First-principles data

## RuTiCN (P63mc)
MACE-MPA-0 (machine-learned potential) results
bulk modulus B: 191 GPa

## RuNiGe₂ (P2₁)
PET-OMat-S (machine-learned potential) results
bulk modulus B: 154 GPa

## TlGaSb₂ (P4/mmm)
GGA-PBEsol results
bulk modulus B: 50 GPa

## HfMoSe₂Te₂ (P2/m)
MACE-MPA-0 (machine-learned potential) results
bulk modulus B: 27 GPa

## ScGaY2N4 (P-42m)
GGA-PBEsol results
bulk modulus B: 132 GPa

## Ru₄CoPtNi₂ (P4/mmm)
MACE-MPA-0 (machine-learned potential) results
bulk modulus B: 277 GPa

## Ir₂PdNiSi₄ (Pm)
MACE-MPA-0 (machine-learned potential) results
bulk modulus B: 174 GPa

## TaNbRu2 (P4/mmm)
GGA-PBEsol results
bulk modulus B: 254 GPa

## B20 NiSi (P213)
GGA-PBEsol results
bulk modulus B: 200 GPa
experiment: bulk modulus = 161 GPa (powder, diamond anvil cell XRD at room temperature)

## Cs4Cl3Br (Pmmm)
MACE-MPA-0 (machine-learned potential) results
bulk modulus B: 15 GPa

## ZrMoN₂ (P4/mmm)
MACE-MPA-0 (machine-learned potential) results
bulk modulus B: 283 GPa

## SmGd (P6₃/mmc)
MACE-MPA-0 (machine-learned potential) results
bulk modulus B: 40 GPa

## bcc Fe (Im-3m)
GGA-PBE results
bulk modulus B: 192 GPa
experiment: bulk modulus = 169.8 GPa (293 K, soft iron)

## In₂AlP₃ (I4̄m2)
GGA-PBE results
bulk modulus B: 67 GPa

## Sn4S3Se5 (Cm)
PET-OMAD-S+D3(BJ) (machine-learned potential) results
bulk modulus B: 42 GPa

## Zn₂STe (R3m)
MACE-MPA-0 (machine-learned potential) results
bulk modulus B: 49 GPa